Calculations on Zr4NiCu3 (P4/mmm) with r2SCAN yield a formation energy from the elements of -0.16 eV/atom. Calculations on InSc3O (Pm-3m) with PBEsol yield a bulk elastic modulus of 108 GPa. With HSE06, we obtain for TaAsSe (Pbcm) a formation energy from the elements of -0.49 eV/atom. With HSE06, we obtain for CoLi2Sr2O2S2 (I4/mmm) (-0.75% uniaxial deformation along [001]) a net magnetization of 0.30 μ_B/atom. Calculations on indium sulfide (In2S3) (Pbcn) with r2SCAN yield a theoretical energy gap of 0.93 eV. When In2S3 (β, I41/amd) is measured, the band gap is 2.0 eV. With SOGGA, we obtain for CoAuSn4 (P4/mmm) a density of states within about 0.4 eV of the Fermi energy of 0.495 states/eV per atom. With r2SCAN, we obtain for Zn2Cd6Se5Te3 (P3m1) a theoretical energy gap of 0.49 eV. Calculations on Al3Ag4 (Immm) ((001) in-plane biaxial strain of +2%) with LDA yield a density of states within about 0.2 eV of the Fermi energy of 0.284 states/eV per atom. Calculations on Zn3MgO4 (P-4m2) with r2SCAN yield a theoretical energy gap of 1.70 eV. Experimentally, Zn3MgO4 (alloy, P63mc) has a band gap of 3.83 eV (film, optical absorption). With LDA, we obtain for In2Ga2STe3 (P3m1) (-1.5% biaxial strain in the (0001) plane) a mean atomic volume of 28.8 Å3/atom. Calculations on strontium stannate (SrSnO3) (Imma) with r²SCAN+D3(BJ) yield a lowest q = 0 optical phonon frequency ν_opt (minus sign if imaginary) of 74.38 cm-1, a mean clamped-ion dielectric constant of 3.944 and a directionally averaged long-wavelength refractive index of 1.986. Calculations on AsOF (Pna21) with r²SCAN+D3(BJ) yield a mean atomic volume of 16.7 Å3/atom. With PBEsol, we obtain for PdLa2Si3 (Pmm2) ((001) in-plane biaxial strain of +2%) a lowest q = 0 optical phonon frequency ν_opt (minus sign if imaginary) of 85.14 cm-1. Calculations on Al4CuRh5 (P4/mmm) with r2SCAN yield a formation energy from the elements of -0.95 eV/atom. Calculations on L12 Ni3Pt ((001) in-plane biaxial strain of +1%) with LDA yield a theoretical energy gap of 0.00 eV. With MGGAC, we obtain for CuAuRb2Se2 (C2/m) (+2% uniaxial deformation along [100]) a theoretical energy gap of 1.93 eV. With LDA, we obtain for Sc4HfCd (P4/mmm) a density of states within about 0.2 eV of the Fermi energy of 1.523 states/eV per atom. Calculations on Ga3InP3Sb (P3m1) ((11-20) in-plane biaxial strain of -0.8%) with optPBE-vdW yield a strain energy per atom of 1.243 meV/atom and a half-trace of the in-plane stress tensor (compression negative) of -0.984 GPa. With HSE06, we obtain for V6WSi (Pm-3) (remark: without LO-TO splitting) an ω_max(Γ) of 318 cm-1. Calculations on BiAsOS2 (Ima2) with HSE06 yield a CBM effective mass of 0.29 m₀. With r²SCAN+SOC, we obtain for VScB4 (P6/mmm) a density of states within about 0.2 eV of the Fermi energy of 0.196 states/eV per atom. Calculations on HgZn4S5 (R3m) with r2SCAN yield a formation energy from the elements of -0.82 eV/atom. Calculations on scheelite-type lutetium orthovanadate (I41/a) with PBEsol (remark: without LO-TO splitting) yield an ω_max(Γ) of 827 cm-1. In experiments on it, the highest zone-centre phonon is 830 cm⁻¹ (Raman). With PBEsol, we obtain for VCsOBrCl3 (P1) a Voigt–Reuss–Hill shear modulus of 3.88 GPa, a Hill Young's modulus E_H of 10.06 GPa, a Γ-point frequency of the computational cell's topmost phonon branch of 1043 cm-1, an excess enthalpy over a mechanical mixture of C2 CsVOCl4 and C2 CsVOBr4 of 1.579 meV/atom, an isotropic Poisson ratio (VRH) of 0.295 and a longitudinal acoustic velocity (polycrystalline average) of 2.025 km s⁻¹. Calculations on WKCs2F6 (Fm-3m) with PBEsol yield a formation energy from the elements of -2.38 eV/atom. With r²SCAN+D3(BJ)+SOC, we obtain for NbWS2Se2 (P-6m2) a density of states within about 0.2 eV of the Fermi energy of 0.431 states/eV per atom. With PBEsol, we obtain for Ag2RbKO4 (Amm2) a theoretical E_g (direct) of 1.488 eV. With HSE06, we obtain for Sc4InAl3N8 (R3m) a theoretical E_g (direct) of 2.273 eV and a hole effective mass (harmonic mean over directions) of 0.591 m₀. With r2SCAN, we obtain for RbCsH2Cl4 (I422) a lowest q = 0 optical phonon frequency ν_opt (minus sign if imaginary) of 36.13 cm-1, a mean clamped-ion dielectric constant of 2.398, a directionally averaged long-wavelength refractive index of 1.548 and an extraordinary minus ordinary refractive index of -0.097. With r2SCAN, we obtain for Cu3AgRu2 (Amm2) a mean atomic volume of 13.4 Å3/atom. Calculations on WVSi2 (P4mm) with HSE06 yield a mean atomic volume of 13.3 Å3/atom. With HSE06, we obtain for CuRu4Ta3 (Pmmm) a density of states within about 0.2 eV of the Fermi energy of 0.098 states/eV per atom, a Voigt–Reuss–Hill shear modulus of 113.8 GPa, a Hill Young's modulus E_H of 298.6 GPa, an isotropic Poisson ratio (VRH) of 0.311, a longitudinal acoustic velocity (polycrystalline average) of 5.443 km s⁻¹ and a shear sound speed (polycrystalline) of 2.849 km s⁻¹.